formula  symmetry  case  functional  remark  result  expt.
Sc$_{5}$Mg$_{4}$  No. 139  -  r²SCAN  -  shear modulus 28 GPa; Young's modulus 70 GPa  -
ScNi2Ga  Fm-3m  -  r²SCAN  -  volume 13.4 Å³ per atom  volume = 13.67 Å³/atom (diffraction)
Ta3Nb3Sn2  R32  (10-14) surface  r²SCAN  -  surface energy 2.02 J/m²  -
Ti$_{2}$TaSn  No. 63  (001) slab  r²SCAN  -  work function 4.40 eV  -
Ti$_{3}$SiO  No. 63  -  r2SCAN with the coupling to phonons  -  Sommerfeld coefficient γ in r2SCAN 5.30 mJ/(mol K²)  -
Ti5CuBi3  P63/mcm  -  r²SCAN  -  volume 18.7 Å³ per atom  -
Lu$_{3}$TaO$_{7}$  No. 20  -  r2SCANh  without LO-TO splitting  highest zone-center phonon 926 cm⁻¹  -
ScRu2  P63/mmc  -  r²SCAN  -  spread of the superconducting gap over the Fermi surface in r2SCAN, with any correction for spin-orbit coupling 57 %; London penetration depth without defects in r2SCAN, with any correction for spin-orbit coupling 65 nm; coherence length without defects in r2SCAN, with any correction for spin-orbit coupling 27 nm; product of λ and the phonons' mean square energy in r2SCAN, with any correction for spin-orbit coupling 270 meV²; logarithmic mean energy of the phonons that couple 15.7 meV  -
Nb5Si3  I4/mcm  (103) surface  r²SCAN  -  surface energy 2.70 J/m²  -
RuP  P21/c  -  r²SCAN  -  bulk modulus 221 GPa  -
YBi3Te6  R3m  -  strained cells' stresses (r2SCAN+rVV10)  -  longitudinal modulus, as AMSET was given it 54 GPa  -
MgNi$_{2}$F$_{6}$  No. 162  -  r2SCAN+U  -  density 4.35 g/cm³; energy above competing phases 28 meV/atom  -
monoclinic fergusonite lutetium orthoniobate  -  -  G0W0@r2SCAN  -  complexity factor of the electrons by G0W0 2.9; electron mass by G0W0, in the lightest direction 1.23 mₑ; electron mass by G0W0, in the heaviest direction 6.02 mₑ; assured complexity factor of the electrons by G0W0 1.5; assured density-of-states mass of the electrons by G0W0 2.52 mₑ  -
diindium sulfide (In$_{2}$S)  No. 166  -  HSEsol  -  formation energy -0.31 eV per atom  -
MgB$_{2}$C$_{2}$  No. 58  -  a photodiode's simulation (drift-diffusion, with HSE06's gap and AMSET on r2SCAN's bands)  for evenly absorbed light, since the calculation absorbs none  photodiode bandwidth 5.88 GHz; saturation current density 1291.1 A/cm²  -
Mg$_{2}$Co$_{3}$O$_{8}$  No. 2  -  r2SCAN+U  -  formation energy -1.58 eV per atom  -